First-principles data

- rutile TiO2 (P42/mnm), -2% biaxial strain in the (001) plane: GFN1-xTB (tight binding) volume 9 Å³ per atom; vs experimental value: unstrained TiO2 (P42/mnm): volume = 10.39 Å³/atom (300 K, diffraction)
- Al (aluminum): r2SCAN+D4 volume 16 Å³ per atom; vs experimental value: volume = 16.41 Å³/atom (diffraction)